Calculated properties

compound, symmetry, system, theory, result, experiment
Sr2Si, Pnma, -, DFT (PBEsol), formation energy per atom -0.39 eV per atom, "formation enthalpy = -119.1 kJ/mol (powder, 298 K, Knudsen effusion mass spectrometry and weight loss)"
orthorhombic perovskite NaOsO3(001) surface, -, 10.6 Å thick film, MACE-MPA-0 (machine-learned potential), γ_surf 1.01 J/m2, -
Y2Co3Ge(10-10) surface, P6_3/mmc, 4.5 Å thick film, DFT (PBEsol), electron work function 3.07 eV, -
InBi2, P6/mmm, -, DFT (LDA), volume 29.5 Å3/atom, -